DFT results

Calculations on CsPbBr3 in Cmcm (+2% uniaxial strain along [100]) with N12 yield a volume per atom of 39.8 A^3/atom. Measurements on unstrained CsPbBr3 (Pnma) find a volume of 39.66 Å³/atom (293 K, diffraction). With r2SCAN+D3(BJ), we obtain for C11H7N in P21 a volume per atom of 9.8 A^3/atom. Experimentally, it has a volume of 10.20 Å³/atom (100 K, diffraction). Calculations on In4GaP4As in R3m with DFT-r2SCAN yield a volume per atom of 25.2 A^3/atom. With DFT-r2SCAN, we obtain for Rb2CuTlF6 in Fm-3m a volume per atom of 16.4 A^3/atom. With DFT-PBEsol, we obtain for K2CdGeO4 in I-4 a volume per atom of 16.6 A^3/atom. Calculations on C6H10ClNPbS2 in P-1 with PET-OMAD-S+D3(BJ) (machine-learned potential) yield a volume per atom of 10.7 A^3/atom. With rev-vdW-DF2, we obtain for AgCoCl3 in Cmc2_1 a volume per atom of 23.3 A^3/atom. With rVV10, we obtain for C16H28CuN2O2 in C2/c a volume per atom of 8.6 A^3/atom. Experiment gives it a volume of 9.14 Å³/atom (173 K, diffraction). With DFT-r2SCAN, we obtain for InSnBi in P-43m a volume per atom of 31.9 A^3/atom. With DFT (LDA), we obtain for ZrCu3S4 in P-43m a volume per atom of 19.6 A^3/atom. Calculations on antifluorite Mg2Si (+1.6% uniaxial strain along [111]) with optB88-vdW yield a volume per atom of 21.5 A^3/atom. Experiment gives unstrained Mg2Si (Fm-3m) a volume of 21.22 Å³/atom (diffraction). With DFT-HSE06, we obtain for ordered Na0.25Li0.75AuBr2 in R-3m (-1.2% biaxial strain in the (0001) plane) a volume per atom of 28.8 A^3/atom. Calculations on Mg4IrPtAl2 in P-6m2 (at 6 GPa) with LAK yield a volume per atom of 16.7 A^3/atom. Calculations on RePd5 in Cmmm with DFT-PBEsol yield a volume per atom of 14.4 A^3/atom. Calculations on Sr4GaSi3 in Pmm2 with PET-MAD-S 1.6 (machine-learned potential) yield a volume per atom of 28.5 A^3/atom. With DFT-PBEsol, we obtain for TiTeSe4O12 in P-1 a volume per atom of 15.1 A^3/atom. With DFT-PBEsol, we obtain for MgPtNiIn in F-43m (at 2 GPa) a volume per atom of 15.2 A^3/atom. Calculations on MgMoF6 in P-31c (+0.8% biaxial strain in the (0001) plane) with DFT-r2SCAN yield a volume per atom of 12.8 A^3/atom. Calculations on MnAl in P4/mmm (-1.5% uniaxial strain along [001]) with MACE-MPA-0 (machine-learned potential) yield a volume per atom of 13.3 A^3/atom. With DFT-r2SCAN, we obtain for RbRhS2 in R-3m a volume per atom of 21.1 A^3/atom. Calculations on Pb3SnTe3S in Cm with PET-OMAD-S (machine-learned potential) yield a volume per atom of 30.8 A^3/atom. With DFT-r2SCAN, we obtain for Rb2CdPbTe4 in I-42m a volume per atom of 37.8 A^3/atom. With DFT-r2SCAN, we obtain for Zn3P2O8 in P-1 (-2.25% uniaxial strain along [010]) a volume per atom of 11.1 A^3/atom. In the lab, unstrained Zn3P2O8 (C2/c) shows a volume of 12.80 Å³/atom (diffraction). Calculations on Te3As4 in R-3m (+2.4% biaxial strain in the (0001) plane) with SCAN+rVV10 yield a volume per atom of 25.4 A^3/atom. Calculations on MnFeAu4Zn2 in P4/mmm with DFT-PBEsol yield a volume per atom of 15.2 A^3/atom. With GFN1-xTB (tight binding), we obtain for Al3GaBP5 in Cm (-1% uniaxial strain along [001]) a volume per atom of 19.5 A^3/atom. Calculations on ordered TiCl1.5Br1.5 in Amm2 with BEEF-vdW yield a volume per atom of 29.4 A^3/atom. Calculations on V4CrCo3 in P4/mmm (-2% biaxial strain in the (001) plane) with SevenNet-l3i5 (machine-learned potential) yield a volume per atom of 12.1 A^3/atom. Calculations on ordered BeBr1.5I0.5 in Cm with PBEsol+D3(BJ) yield a volume per atom of 26.4 A^3/atom. With MACE-MPA-0 (machine-learned potential), we obtain for Mn4VPtC2 in Immm (remark: doubtful: it relaxed to a cell whose proportions differ from the given one's by over 8%) a volume per atom of 10.5 A^3/atom. Calculations on ordered Cd0.25Zn0.75S0.75Se0.25 in P3m1 with DFT-PBEsol yield a volume per atom of 21.3 A^3/atom. Calculations on Ti2Cu3 in I4/mmm (-1% biaxial strain in the (001) plane) with EAM (force field) (remark: doubtful: it relaxed to a cell whose proportions differ from the given one's by over 8%) yield a volume per atom of 14.2 A^3/atom. In the lab, unstrained Ti2Cu3 (I4/mmm) shows a volume of 13.77 Å³/atom (diffraction).